DFT results

formula  space group  method  result  experimental value
Bi4Si3S12  I-43d  HSE06  calculated direct gap Eg^dir 2.54 eV  -
orthorhombic lanthanum scandate  -  HSE06  calculated direct gap Eg^dir 5.86 eV  band gap 6.0 eV (onset of optical conductivity)
MgTe (magnesium telluride)  R-3  HSE06  calculated direct gap Eg^dir 3.37 eV; calculated SOC-corrected band gap 3.09 eV  MgTe (F-43m): band gap 3.6 eV; MgTe (phase not stated): band gap 3.6 eV
Tl2CuVSe4  C2221  r2SCAN+rVV10  calculated direct gap Eg^dir 1.19 eV  -